DFT results

| Formula | Space group | Case | Method | Remark | Result | observed |
|---|---|---|---|---|---|---|
| zirconium copper germanide (ZrCuGe) | No. 129 | - | r2SCAN meta-GGA | - | phonon-limited basal-plane resistivity at 300 K 13.43 micro-ohm cm; phonon resistivity ρ_ph parallel to c at T = 300 K 17.24 micro-ohm cm; EPC constant λ 0.260; electronic mean free path ℓ at 300 K 10.86 nm | - |
| SeTe2 | No. 186 | +1% uniaxial strain along [1-100] | HSE06+D3 | - | calculated E_g^dir 0.853 eV; E_strain 0.644 meV atom⁻¹; σ_uniaxial (tensile > 0) 0.578 GPa | - |
| scandium digermanide | No. 63 | +2.4% uniaxial strain along [001] | DFT-LDA | without LO-TO splitting | highest optical phonon frequency at Γ 277 cm⁻¹ | - |
| indium gallium phosphide (In4GaP5) | No. 82 | -4.5% uniaxial strain along [100] | DFT-LDA | - | calculated E_g^dir 0.561 eV | unstrained Ga0.2In0.8P (alloy, F-43m): band gap 1.54 eV (single crystal, 300 K, direct, absorption) |
| Br4Cl2Cs2Ti | No. 139 | on the lattice of Rb2TiBr4Cl2 | HSE06 hybrid DFT | - | calculated band gap E_g 2.59 eV | - |
| rhombohedral graphite (C) | R-3m | -2% uniaxial strain along [11-20] | DFT-LDA | - | lowest zone-center optical phonon frequency (negative if imaginary) 877.9 cm⁻¹ | - |
| intermetallic Nb6IrSn | No. 200 | - | HSE06 hybrid DFT | without LO-TO splitting | highest optical phonon frequency at Γ 263 cm⁻¹ | - |
| tantalum niobium carbide (TaNbC2) | No. 160 | - | optB86b-vdW | - | average volume per atom 11.4 Å3/atom | - |
| AgAuBaSe4Si | No. 5 | - | DFT (PBEsol) | - | aggregate compressional wave velocity V_P 2.867 km/s; v_t (polycrystal) 1.369 km/s; Θ_D (elastic) 155.1 K | - |
| Ga4AlAs5 | I-4m2 | - | GFN1-xTB (tight binding) | - | average volume per atom 23.5 Å3/atom | - |
| lead tin selenide (Pb3SnSe4) | No. 166 | -3% biaxial strain in the (0001) plane, other dimensions held | GFN1-xTB (tight binding) | - | lowest zone-center optical phonon frequency (negative if imaginary) 53.50 cm⁻¹ | - |
| N | Immm | at 4.5 GPa | HSE06+D3(BJ) | - | calculated E_g^dir 8.981 eV | N2 (Pa-3): optical gap 8.5 eV (film, 6 K, VUV absorption) |
| Heusler Ru2SnZr | - | +0.5% biaxial strain in the (001) plane | MACE-MPA-0 (machine-learned potential) | without LO-TO splitting | highest optical phonon frequency at Γ 211 cm⁻¹ | - |
| Hf2S2Se2Te2Zr | No. 12 | - | PET-OMat-S (machine-learned potential) | doubtful: it includes the strain energy of another functional's geometry | energy relative to the composition-weighted average of Hf3S2Se2Te2 and Zr3S2Se2Te2 in their C2/m forms -9.032 meV atom⁻¹ | - |
| Al5As5GaSb | No. 156 | - | DFT-LDA | - | calculated E_g^dir 0.233 eV | - |
| AsCO3 | No. 166 | - | r²SCAN+D3(BJ) | - | hole effective mass m_h* harmonically averaged over directions 0.698 m0 | - |